Crystal & Symmetry & Case & Method & Remark & Result & measured \\
\hline
MgZn$_{3}$S$_{4}$ & P3m1, #156 & in the unit cell of MgCd$_{3}$S$_{4}$ & PET-OMat-S (machine-learned potential) & - & lowest zone-center optical phonon frequency (negative if imaginary) 52.41 cm-1 & - \\
ScSb$_{3}$Se$_{2}$Te$_{4}$ & R3m, #160 & - & rVV10 & - & calculated minimum direct energy gap 0.194 eV & - \\
Ca$_{5}$S$_{4}$Se & C2/m, #12 & - & mTASK & doubtful & electron effective mass m* 0.43 m₀ & - \\
GeSi$_{2}$C$_{2}$Sn & P3m1, #156 & [1$\bar{1}$00]–[11$\bar{2}$0] shear strain: +3.6% & HSE06 hybrid DFT & - & calculated E$_{g}$ 0.0 eV & - \\
Ag$_{2}$LiRhH$_{6}$ & P$\bar{3}$m1, #164 & - & DFT-LDA & - & atomic volume 11 A^3/atom & - \\
ZnSiPSb & Cc & -1.5% biaxial strain in the (001) plane & r2SCAN meta-GGA & without LO-TO splitting & highest Γ-point phonon frequency 465 cm-1 & - \\
Ge$_{6}$STe$_{5}$ & P$\bar{3}$m1, #164 & - & GGA-PBEsol & - & ΔE$_{f}$ -0.1 eV atom⁻¹ & - \\
Ti$_{5}$Ru & Cmmm, #65 & under uniaxial strain of +2% in the [100] direction & r2SCAN meta-GGA & - & atomic volume 16 A^3/atom & - \\
Hf$_{2}$Se & P6$_{3}$/mmc, #194 & - & CHGNet 0.3.0 (machine-learned potential) & without LO-TO splitting & highest Γ-point phonon frequency 201 cm-1 & - \\
Ga$_{3}$AlN$_{4}$ & I$\bar{4}$2m, #121 & +2.4% equibiaxial strain in (001), other strain components zero & DD-RSH-CAM & - & calculated minimum direct energy gap 3.595 eV & Ga3AlN4 (alloy, P63mc): band gap = 3.95 eV (film, 106 nm, 300 K, spectroscopic ellipsometry) \\
KTe & Pbam, #55 & biaxially strained by -0.8% in the (001) plane & GGA-PBEsol & - & lowest zone-center optical phonon frequency (negative if imaginary) 14.42 cm-1 & - \\
BaMgZn & P4/nmm, #129 & - & r2SCAN+rVV10 & - & atomic volume 31 A^3/atom & - \\
B$_{3}$N$_{2}$As & I$\bar{4}$m2, #119 & pressure: 2.5 GPa & r2SCAN meta-GGA & - & lattice parameter a 2.836 Å; cell length c 12.11 Å; ρ$_{calc}$ 4.615 g/cm³; nearest-neighbor distance averaged over all atoms 1.701 Å; shortest B–X distance (X in the first shell) 1.651 Å; d$_{max}$ from B to its first coordination shell 1.653 Å & - \\
Mo4GeSn3 & P-43m & - & HSE06 hybrid DFT & - & ΔE$_{f}$ 1.5 eV atom⁻¹ & - \\
Ba$_{2}$SrB$_{2}$O$_{6}$ & R$\bar{3}$m, #166 & - & r2SCAN meta-GGA & - & ΔE$_{f}$ -3.1 eV atom⁻¹ & - \\
CdZn$_{3}$S$_{2}$Te$_{2}$ & R3m, #160 & - & r2SCAN meta-GGA & - & lattice parameter a 4.131 Å; cell length c 41.14 Å; ρ$_{calc}$ 5.146 g/cm³; nearest-neighbor distance averaged over all atoms 2.466 Å & - \\